DFT results

Formula; Symmetry; Case; Functional; Result; measured
GaAl3SeTe5; Pm; -; rev-vdW-DF2; electronic density of states near the Fermi level (within about 0.2 eV) 0.048 states/eV per atom; -
La2Pd2PBiO2; P4mm; at 10 GPa; DFT-PBEsol; electronic density of states near the Fermi level (within about 0.2 eV) 0.418 states/eV per atom; -
Sc2OS; R-3m; -; LDA (VWN); "electronic density of states near the Fermi level (within about 0.2 eV) 0.237 states/eV per atom; ⟨vF⟩ 2.849 10⁵ m/s"; -
Cu5ZnSe (copper zinc selenide); P4/mmm; on the lattice of Ni5ZnSe; DFT-PBEsol; electronic density of states near the Fermi level (within about 0.2 eV) 0.269 states/eV per atom; -
ScPd2Cu intermetallic; P4/mmm; -; TPSS; "electronic density of states near the Fermi level (within about 0.2 eV) 0.376 states/eV per atom; ⟨vF⟩ 2.606 10⁵ m/s"; -
L12 Al3Zr; Pm-3m; -; DFT-PBEsol; "electronic density of states near the Fermi level (within about 0.2 eV) 0.459 states/eV per atom; ⟨vF⟩ 7.128 10⁵ m/s; isotropic shear modulus μ (Hill approximation) 71.22 GPa; polycrystalline Young's modulus (Hill) 175.6 GPa; stiffness matrix element C11 189.4 GPa; stiffness matrix element C12 69.41 GPa"; Al3Zr (I4/mmm): Young's modulus = 200 GPa (295 K, Berkovich nanoindentation)
Au4Cu2Ga intermetallic; I4/mmm; -; HSEsol; electronic density of states near the Fermi level (within about 0.2 eV) 0.231 states/eV per atom; -
Rh2B3 (rhodium boride); P6_3/mmc; -; SCAN; electronic density of states near the Fermi level (within about 0.2 eV) 0.365 states/eV per atom; -
SnPtTe3S; P3m1; +1% uniaxial strain along [11-20], other dimensions held; rev-vdW-DF2; "electronic density of states near the Fermi level (within about 0.2 eV) 0.499 states/eV per atom; total energy per atom referenced to zero strain 0.838 meV atom⁻¹; uniaxial stress (tension positive) 0.983 GPa"; -
NiSe (nickel selenide); R-3m; -; r2SCAN+rVV10; "electronic density of states near the Fermi level (within about 0.2 eV) 0.731 states/eV per atom; ⟨vF⟩ 4.211 10⁵ m/s"; -
PtAlSi; F-43m; -; r2SCAN+rVV10; "electronic density of states near the Fermi level (within about 0.2 eV) 0.301 states/eV per atom; ⟨vF⟩ 9.937 10⁵ m/s; direction-averaged Drude plasma frequency 7.295 eV; (ρλ)_avg over directions 10.19 10⁻¹⁶ Ω m²"; -
CaMgAu2Si (calcium magnesium gold silicide); I-4m2; on the lattice of CaMgAu2Al; HSEsol; electronic density of states near the Fermi level (within about 0.2 eV) 0.447 states/eV per atom; -